DFT results

At the GGA-PBEsol level, orthorhombic Sn2Si2CGe3 (Amm2) (+1% strain applied along the [010] axis) shows an a of 3.930 Å, a b-axis length of 7.823 Å, a c-axis lattice parameter of 11.11 Å, a D_calc of 5.090 g/cm3, a ⟨dNN⟩ of 2.261 Å and a shortest center-to-vertex distance in the Sn coordination polyhedron of 2.365 Å. According to PBE+D3(BJ), hexagonal TiNbS4 (P-6m2) has a C33 of 60.01 GPa, a C44 of 3.71 GPa and a ν_VRH of 0.327. According to GGA-PBEsol, monoclinic TiGeSi (C2/c) (+1.6% equibiaxial strain in (001)) has an a of 4.960 Å, a b-axis length of 8.500 Å, a c-axis lattice parameter of 4.956 Å, a D_calc of 5.454 g/cm3, a ⟨dNN⟩ of 2.569 Å and a shortest center-to-vertex distance in the Si coordination polyhedron of 2.564 Å. At the r²SCAN level, rhombohedral Ti2AlCuO6 (R3) (under biaxial strain of -2.25% in the (0001) plane, other dimensions fixed) shows a ⟨dNN⟩ of 1.875 Å, a shortest center-to-vertex distance in the Al coordination polyhedron of 1.863 Å and a longest Al–X distance (X = first-shell neighbor) of 1.935 Å. At the r²SCAN level, orthorhombic GaAlS2Te (Imm2) shows a formation energy per atom of -0.87 eV atom⁻¹. At the GGA-PBEsol level, orthorhombic GeSi2O6 (C222) (under biaxial strain of +1.6% in the (010) plane, other dimensions fixed) shows a ⟨dNN⟩ of 1.652 Å, a shortest center-to-vertex distance in the Si coordination polyhedron of 1.638 Å and a longest Si–X distance (X = first-shell neighbor) of 1.639 Å. According to SCAN, cubic MnSe2 (Pa-3) (spin-restricted) (remark: doubtful) has a N(E) within ~0.4 eV of EF of 1.318 states/eV per atom. As measured, unstrained AgAlO2 (P63/mmc) has a volume of 11.09 Å³/atom (diffraction). At the GGA-PBEsol level, AgAlO2 (P63/mmc) (+3% biaxial strain in the (0001) plane) shows a cell volume per atom of 11.5 Å³ per atom. As measured, Ag3AsO4 (P-43n) has a density of 6.657 g/cm³ (298 K) and a = 6.132 Å (H2_1, 90 K, diffraction). At the GGA-PBE level, cubic Ag3AsO4 (P-43n) shows a D_calc of 6.370 g/cm3, a ⟨dNN⟩ of 1.981 Å and an a of 6.224 Å. At the PET-OMat-S (machine-learned potential) level, tetragonal Al2Ni3Mn (P4/mmm) (-0.75% strain applied along the [100] axis) shows a cell volume per atom of 12.1 Å³ per atom. According to LDA, Al4HfZrC5 (R3m) has a N(E) within ~0.4 eV of EF of 0.158 states/eV per atom. At the GGA-PBEsol level, rock-salt ScN (Fm-3m) (-1% biaxial strain in the (001) plane) shows a lowest zone-centre optic mode frequency (negative when imaginary) of 285.9 1/cm. According to PET-OMat-S (machine-learned potential), tetragonal MnPt2Fe3 (P4/mmm) has a C44 of 141.8 GPa. At the r²SCAN level, cubic CdInLi2 (Fm-3m) (under 2 GPa pressure) (remark: doubtful) shows a mean magnitude of the group velocity on the Fermi surface of 13.18 10⁵ m/s. According to revPBE, Pb2TiZrO6 (Amm2) (remark: doubtful) has an electron effective mass of 0.97 m₀. According to GGA-PBEsol, trigonal ZnCdSeTe (P3m1) has an a of 4.264 Å, a c-axis lattice parameter of 7.132 Å, a D_calc of 5.684 g/cm3, a ⟨dNN⟩ of 2.587 Å, a shortest center-to-vertex distance in the Te coordination polyhedron of 2.627 Å and a longest Te–X distance (X = first-shell neighbor) of 2.745 Å.